First-principles data

Q: What does PBE+D3(BJ) give for rhombohedral zinc silicon nitride (space group R3m)?
A: The hole eff. mass (directional harmonic avg.) is 0.575 mₑ, the modulus of rigidity (Hill average) is 91.85 GPa, the isotropic Young's modulus in the Voigt–Reuss–Hill (VRH) scheme is 235.5 GPa, the C11 is 327.0 GPa and the C12 is 115.8 GPa.

Task: estimate the PBEsol result for tetragonal Co4 Hf5 Ni1 (space group P4/mmm) (under biaxial strain of +3% in the (001) plane, other dimensions fixed).
Answer: magnetic moment per atom 0.24 Bohr magnetons per atom

Task: estimate the PBE result for Fe2PtPdNi8 (space group Pm).
Answer: formation enthalpy -0.06 eV/atom

Task: estimate the PET-MAD-S 1.6 (machine-learned potential) result for theta-Al2Cu (space group I4/mcm).
Answer: average volume per atom 14.5 A^3/atom
Experimentally, it has a volume of 14.96 Å³/atom (diffraction).

Task: estimate the MACE-MPA-0 (machine-learned potential) result for rutile SnO2 (space group P42/mnm) (+2% biaxial strain in the (001) plane, other dimensions held).
Answer: lowest Γ-point phonon frequency excluding acoustic modes (imaginary reported as negative) 133.5 cm^-1

Q: What does SevenNet-0 (machine-learned potential) give for orthorhombic Ba1 O6 Ru2 Sr1 (space group Amm2) (ε_[100] = +1.5%, uniaxial)?
A: The strain energy E_s is 1.454 meV per atom and the applied uniaxial stress (σ > 0 for tension) is 2.314 GPa.

Task: estimate the MEAM (force field) result for iridium (under an applied pressure of 15 GPa).
Answer: average volume per atom 13.6 A^3/atom
Measurements on Ir (Fm-3m) at ambient pressure find a volume of 14.15 Å³/atom (diffraction).

Q: What does LDA give for orthorhombic Ga2 In2 Se1 Te3 (space group Fmm2) (ε_biax = -2.25% in the (001) plane)?
A: The d_max from Ga to its first coordination shell is 2.635 Å and the ε_⊥ (normal to the (001) plane) is 1.717 %.

Q: What does PBE give for tetragonal ordered Sc0.5Al0.5N (space group P4/mmm) (ε_biax = +1% in the (110) plane)?
A: The strain energy E_s is 2.507 meV per atom and the mean in-plane stress (negative in compression) is 3.998 GPa.

Task: estimate the PET-OMat-S+D3(BJ) (machine-learned potential) result for Sb2Se2Te (space group R3m) (-2% biaxial strain in the (0001) plane).
Answer: lowest Γ-point phonon frequency excluding acoustic modes (imaginary reported as negative) 48.30 cm^-1

Task: estimate the PET-OMat-S (machine-learned potential) result for ScAlO3 (space group R-3c) (at 10 GPa).
Answer: average volume per atom 9.2 A^3/atom
Experimentally, ScAlO3 (Pnma) at ambient pressure has a volume of 9.30 Å³/atom (diffraction).

Task: estimate the PBEsol result for hexagonal Mn1 Nb4 S8 (space group P63/mmc) (remark: not the ground state).
Answer: average volume per atom 17.1 A^3/atom
In experiments on it, the volume is 18.39 Å³/atom (diffraction).